Formula; Symmetry; System; Method; Remark; Result; observed
ScGa2AlO6; R3, #146; uniaxial strain ε = -1.2% along [0001]; GGA-PBEsol; -; me* 0.38 m_e; -
Lu2GeSiO7; Pm, #6; -; GGA-PBE; -; me* 0.46 m_e; -
ordered CuIn0.25Ga0.75O2; P-3m1, #164; -; GGA-PBEsol; -; volume per atom 12 Å³ per atom; -
ordered Mg0.4Cd0.2Zn0.4Te; Imm2, #44; -; GGA-PBEsol; without LO-TO splitting; top zone-centre optical mode 293 1/cm; -
ZrSi5N8; F-43m, #216; -; GFN1-xTB (tight binding); doubtful; me* 4.51 m_e; -
GaB2N2P; P3m1, #156; in the AlB2N2P lattice; r²SCAN; -; "mean nearest-neighbor separation 1.737 Å; average of the 4 shortest interatomic distances from the Ga site 1.883 Å"; -
Li8TaO6; R-3, #148; -; WC; doubtful; electronic DOS in a window of about ±0.4 eV centered on the Fermi energy 0.285 states/eV per atom; -
Y3InGa3AlN8; Pm; +3% uniaxial strain along [001], other dimensions held; GGA-PBE; -; "mean nearest-neighbor separation 2.051 Å; shortest bond length from In to its first coordination sphere 2.153 Å; maximum distance from In to its first-shell neighbors 2.228 Å"; -
HfTaTi2Si4; Pmmm, #47; -; GGA-PBEsol; -; E_f -0.5 eV atom⁻¹; -
CNH6F; -; two-dimensional crystal; HSEsol; -; calculated Eg (direct) 6.894 eV; -
Cs4MnNi3F12; R-3m; -; PET-OMat-S (machine-learned potential); -; volume per atom 17 Å³ per atom; -
NbWO4; Cmmm, #65; -; LDA; -; electronic DOS in a window of about ±0.2 eV centered on the Fermi energy 0.473 states/eV per atom; -
WSSe; P-3m1, #164; uniaxial strain ε = +2% along [11-20]; LDA; doubtful; me* 0.52 m_e; -
ordered Sr0.5Ca0.5SnO3; Pmma, #51; Pmma chemical order, 33% hetero-pairs; r2SCAN+D3(BJ); -; calculated band gap Eg 2.7 eV; -
TiSi5N8; I-4, #82; at 9 GPa; LDA; -; volume per atom 10 Å³ per atom; -
ordered PbHf0.5Zr0.5O3; I4mm, #107; -; r²SCAN; -; calculated band gap Eg 2.6 eV; -
Y2Co2AlAs; P4mm, #99; -; PET-OMat-S (machine-learned potential); -; E_f -0.6 eV atom⁻¹; -
LaCuTi2O6; P4/mmm, #123; -; MACE-MPA-0 (machine-learned potential); -; volume per atom 12 Å³ per atom; -
AgCu3Ni2Sn2; Amm2, #38; -; MACE-MPA-0 (machine-learned potential); without LO-TO splitting; top zone-centre optical mode 197 1/cm; -
In5Ga3; Pmmm; -; revTPSS; -; electronic DOS in a window of about ±0.2 eV centered on the Fermi energy 0.422 states/eV per atom; -
EuZn3; Fm-3m; -; PET-OMat-S (machine-learned potential); -; lowest ω_opt(Γ) (< 0 if imaginary) 89.98 1/cm; -
HfTiSbP; P63mc; -; r²SCAN; -; electronic DOS in a window of about ±0.4 eV centered on the Fermi energy 0.343 states/eV per atom; -
YSc; P-6m2, #187; ε_biax = -2.4% in the (0001) plane; GGA-PBEsol; without LO-TO splitting; top zone-centre optical mode 180 1/cm; -
HfTaNb2N4; P2/m, #10; at 2.5 GPa; GGA-PBEsol; -; volume per atom 11 Å³ per atom; -
GeBi2Sb2I2; R-3m, #166; -; rev-vdW-DF2; -; hole conductivity effective mass (directional harmonic mean) 0.062 m_e; -
TaVO4; P21/c; -; LAK; doubtful: it includes the strain energy of another functional's geometry; E_f -3.1 eV atom⁻¹; -
Ru4Ir; P-3m1; -1% uniaxial strain along [0001]; GGA-PBE; -; volume per atom 14 Å³ per atom; -
vacancy-ordered double perovskite Rb2SnCl6; Fm-3m; -; PET-OMat-S (machine-learned potential); -; volume per atom 32 Å³ per atom; volume = 28.94 Å³/atom (diffraction)
Li2SrTaNbS7; Cmmm; -; GGA-PBEsol; -; calculated band gap Eg 0.0 eV; -
MgNiClBr3; -; two-dimensional crystal; WC; -; E_vac − E_VBM 6.2 eV; -
ordered GaTe0.5Se0.25S0.25; -; two-dimensional crystal, uniaxial Δa/a0 = -2%, with a the shortest lattice vector; HSE06@PBE; doubtful; E_vac − E_VBM 5.7 eV; -
ordered IrGe0.25Si0.75; Pm, #6; -; PET-OMat-S (machine-learned potential); -; volume per atom 15 Å³ per atom; -